Calculated properties

Compound; Space group; Theory; Result; observed
In3TiBr6; P2_1/c; r²SCAN+U+rVV10; "other spins edge below the valence band top 0.37 eV; other spins edge above the conduction band bottom 0.59 eV"; -
YAg3Ga3; P2_1/m; r²SCAN; "permittivity at 633 nm (ε1) -5.8; permittivity at 633 nm (ε2) 30"; -
Sc2Ru3Al; P63/mmc; r²SCAN; volume 16.4 Å³ per atom; -
MgAl2O4; Cmcm; r²SCAN; bulk modulus 218 GPa; bulk modulus = 219 GPa (powder, synchrotron X-ray diffraction in a diamond anvil cell)